{"compound": "monoclinic SbNSe", "space_group": "P2_1/c, No. 14", "method": "CAM-B3LYP", "calculated E_gap [eV]": 3.93}
{"compound": "rhombohedral ReBaF6", "space_group": "R-3m, No. 166", "method": "PBEsol", "V/N [Å3/atom]": 14.7}
{"compound": "Ga2AlN3", "space_group": "C2221", "system": "neutral Ga vacancy (site 1 of 2), 48-atom cell", "method": "HISS", "calculated widest gap in the density of states around EF [eV]": 1.725, "calculated energy separation between the highest filled and lowest empty states [eV]": 1.451, "net μ_spin per cell [Bohr magnetons]": 3, "max. atomic spin moment ms [Bohr magnetons]": 0.591, "experimental value": "Ga2AlN3 (alloy, P63mc): band gap = 4.09 eV (film, photoluminescence peak)"}
{"compound": "Sc3Te4", "space_group": "Cmmm", "system": "Zr substituting for Sc (site 1 of 2), 1 in 12", "method": "PBEsol", "ΔE_sub [eV]": 0.93}
{"compound": "tetragonal In5Y4Sr", "space_group": "P4/mmm, No. 123", "system": "(110) surface plane, 8.0 Å thick film", "method": "r2SCAN", "E_surf [J m⁻²]": 0.84}
{"compound": "monoclinic Zn5CuHf6", "space_group": "C2/m, No. 12", "method": "HSE03", "density of states within about 0.4 eV of the Fermi energy [states/eV per atom]": 0.525}
{"compound": "tetragonal Hg2Mg3Se5", "space_group": "I-4m2, No. 119", "system": "(100) surface plane, 8.5 Å thick film", "method": "BLYP+D3(BJ)", "remark": "doubtful: it includes the strain energy of another functional's geometry", "E_surf [J m⁻²]": 0.65}
{"compound": "cubic BeTe (beryllium telluride)", "space_group": "F-43m, No. 216", "system": "Pb atom occupying a Be lattice site (Pb(Be)), substituted fraction x = 1/27", "method": "r2SCAN", "a-axis length [Å]": 5.721, "average of the 4 shortest interatomic distances from the doping site [Å]": 2.930, "relative variation of the volume per atom [%]": 3.360}
{"compound": "tetragonal IrMgGe", "space_group": "P4/nmm, No. 129", "system": "(001) surface plane, 12.3 Å thick film", "method": "HSE03", "E_vac − EF [eV]": 3.35}
{"compound": "trigonal LiNaTeF6", "space_group": "P312, No. 149", "method": "HSE06", "calculated E_gap [eV]": 4.88}
{"compound": "NaLiB2C2", "space_group": "Pmm2", "method": "AM05", "modulus of rigidity (Hill average) [GPa]": 107.1, "Hill-averaged Young's modulus [GPa]": 257.9, "Poisson's ratio (Hill)": 0.204, "longitudinal acoustic velocity (polycrystalline average) [km/s]": 10.95, "polycrystalline shear wave velocity [km/s]": 6.679, "elastic-constant Debye temperature TD [K]": 1067}
{"compound": "Ge3Si13", "space_group": "Pmm2", "system": "Bi substituting for Ge (site 3 of 3), 8.33% Bi", "method": "TASK", "calculated widest gap in the density of states around EF [eV]": 0.663, "calculated energy separation between the highest filled and lowest empty states [eV]": 0.000}
{"compound": "fluorite-type Sn2Pt", "system": "Ag atom occupying a Sn lattice site (Ag(Sn)), substituted fraction x = 1/16", "method": "PBEsol", "remark": "doubtful", "ΔE_sub [eV]": 0.39}
{"compound": "orthorhombic Al4Bi2O9", "space_group": "Pbam, No. 55", "system": "Cd atom occupying an Al lattice site (Cd(Al)) (6-fold site), substituted fraction x = 1/8", "method": "HSE06", "remark": "doubtful: it includes the strain energy of another functional's geometry", "ΔE_sub [eV]": 8.41}
{"compound": "tetragonal ZnWNb14", "space_group": "P4/mmm, No. 123", "system": "neutral Nb vacancy defect (Vac(Nb)) (site 4 of 5), supercell of 32 atoms", "method": "HSE06", "density of states within about 0.4 eV of the Fermi energy [states/eV per atom]": 0.905}
{"compound": "Ba2Cd", "space_group": "I4/mmm", "method": "HISS", "density of states within about 0.2 eV of the Fermi energy [states/eV per atom]": 0.881, "mean carrier speed at the Fermi energy [10⁵ m/s]": 4.833}